crystal  space group  case  expt.  method  remark  result
ordered Mg2Ge0.5Si0.5O4  P3m1  -  -  r2SCAN meta-GGA  -  average volume per atom 11 Å^3/atom
spinel Ge3N4  -  -  density 6.57 g/cm³ (γ, spinel), a = 8.213 Å (powder, X-ray diffraction)  DFT (PBE)  -  mass per unit volume 6.337 g cm⁻³; mean NN distance 1.945 Å; lattice parameter a 8.312 Å; mean first-shell distance ⟨R⟩ for the Ge site 1.988 Å
Li3Ag  Fm-3m  ε_biax = +2.4% in the (001) plane  -  r2SCAN meta-GGA  without LO-TO splitting  highest-frequency Γ mode without LO–TO splitting 363 cm-1
NaNiSe2  C2/c  -2% biaxial strain in the (001) plane  -  DFT (PBE)  -  calculated energy gap 0.0 eV
ordered GeS1.5Se0.5  P3m1  -  -  rev-vdW-DF2  -  heat of formation -0.3 eV per atom
alpha-Li3N  -  ε_biax = +1% in the (0001) plane  -  DFT (PBEsol)  -  hole effective mass (harmonic mean over directions) 1.348 m₀; elastic strain energy 0.705 meV per atom; average of the two in-plane principal stresses (tension taken as positive) 1.525 GPa
wurtzite GaAs  -  -  GaAs (F-43m): Young's modulus 116 GPa; GaAs (phase not stated): shear modulus 46.6 GPa (isotropic average)  MACE-MPA-0 (machine-learned potential)  -  Voigt–Reuss–Hill shear modulus 31.76 GPa; modulus of elasticity (Hill average) 82.08 GPa; relative energy vs. the sphalerite-type polymorph -0.04 meV per atom
WCr3O8  Cmmm  (001) in-plane biaxial strain of +1.6%, no out-of-plane cell relaxation  -  DFT (PBEsol)  -  net magnetization 0.7 μB/atom
ordered Zr0.75Hf0.25O2  P-4m2  ε_biax = +1% in the (001) plane  -  HSE06@PBE  -  calculated lowest direct bandgap 6.085 eV
Sc4InAl3N8  C2/m  +1% uniaxial strain along [100], other dimensions held  -  PET-OMat-S (machine-learned potential)  -  elastic strain energy 1.038 meV per atom; uniaxial tensile stress (negative in compression) 3.075 GPa
Ba2LaTaO6  Pmm2  -  -  DFT (PBEsol)  -  mass per unit volume 6.473 g cm⁻³; mean NN distance 2.130 Å; lattice parameter a 4.047 Å; lattice constant b 7.936 Å; unit cell dimension c 5.517 Å; Ba-site bond length averaged over the 6 nearest neighbours 2.788 Å
Hg2B2O5  P-1  -  -  DFT (PBEsol)  doubtful: it relaxed to a cell whose proportions differ from the given one's by over 8%  heat of formation -1.5 eV per atom
SnSi2O6  C222  -  -  rigid-ion Morse (force field)  without LO-TO splitting  highest-frequency Γ mode without LO–TO splitting 1063 cm-1
ordered GeSe0.2Te0.8  I4/mmm  -  -  revTPSS  doubtful: it includes the strain energy of another functional's geometry  heat of formation -0.1 eV per atom
WNbS2Te2  -  sheet  -  DFT (PBEsol)  -  density of electronic states g(E) within roughly 0.2 eV on either side of the Fermi level 0.644 states/eV per atom
wurtzite SiC  -  -  volume 10.34 Å³/atom (diffraction)  PBE+D3(BJ)  -  average volume per atom 10 Å^3/atom